Simulation summary

DFT (r2SCAN) gives monoclinic SiCO4 in P21 a mean atomic volume of 10.6 Å³ per atom.
DFT-PBE predicts that orthorhombic ordered Zr0.5Hf0.5MoSi2 in Pmm2 has a mean atomic volume of 16.6 Å³ per atom.
Experimentally, HfTaC2 (alloy, Fm-3m) has a Young's modulus of 523.8 GPa. DFT-PBEsol predicts that HfTaC2 in P-4m2 has an electronic DOS in a window of about ±0.2 eV centered on the Fermi energy of 0.328 states/eV per atom, an average band velocity magnitude at EF of 6.018 10⁵ m/s, a G_VRH of 70.06 GPa, a Hill-averaged Young's modulus of 188.5 GPa, a c11 of 307.1 GPa and a c12 of 137.4 GPa.
DFT-PBE predicts that Zr4ZnAlC2 in P-6m2 has a mass density of 5.762 g/cc, a ⟨dNN⟩ of 2.484 angstrom, a cell length a of 3.317 angstrom, a lattice constant c of 14.56 angstrom and an average Zn-site bond length (12 nearest neighbors) of 3.177 angstrom.
DFT-PBEsol gives orthorhombic Ga2AlP2Sb in Imm2 (-0.75% biaxial strain in the (001) plane) a largest Ga–ligand distance in the first coordination shell of 2.574 angstrom and a lattice strain Δd/d0 of the (001) planes of 0.702 %.
PBE+rVV10L gives a sheet of GeSSe (on the lattice of PtSSe) an E_vac − E_VBM of 6.10 eV.
DFT-PBEsol gives tetragonal ordered Ba0.5Sr0.5TiO3 in P4/mmm (-1.2% uniaxial strain along [100]) an energy relative to the unstrained structure of 1.642 meV atom⁻¹ and a uniaxial stress σ (positive in tension) of -3.598 GPa.
PBEsol+U gives monoclinic ordered Hf0.25Zr0.5Ti0.25O2 in P2 (P2 order with 75% unlike pairs) a ΔE relative to the C222 ordered structure (100% unlike pairs) of 0.809 meV atom⁻¹.